Calculated properties

## tetragonal K2HBr (space group P4/mmm)
DFT (PBEsol) results
density: 2.120 g/cm³
avg. NN distance r_NN: 3.146 Å
average distance d_avg from Br to the 6 nearest atoms: 3.146 Å
average distance d_avg from H to the 6 nearest atoms: 3.146 Å

## gray tin (Sn), [110] axis strained uniaxially by -1.6%
DFT (r2SCAN) results
density: 5.611 g/cm³
avg. NN distance r_NN: 2.831 Å
minimum first-shell coordination distance d_min of Sn: 2.831 Å
longest Sn–neighbour distance in the first coordination sphere: 2.842 Å
mean ε_trans: 0.403 %
experiment: unstrained Sn (gray, Fd-3m): density 5.76 g/cm³

## CaPt5 (space group P6/mmm)
DFT (PBEsol) results
density: 15.77 g/cm³
avg. NN distance r_NN: 2.729 Å
lattice constant a: 5.311 Å
c-axis length: 4.376 Å
mean first-shell distance at the Pt site: 2.666 Å
experiment: a = 5.322, c = 4.368 Å

## cubic YAg2Al (space group Fm-3m)
DFT (PBEsol) results
density: 7.205 g/cm³
avg. NN distance r_NN: 2.917 Å
lattice constant a: 6.736 Å
Y-site bond length averaged over the 8 nearest neighbours: 2.917 Å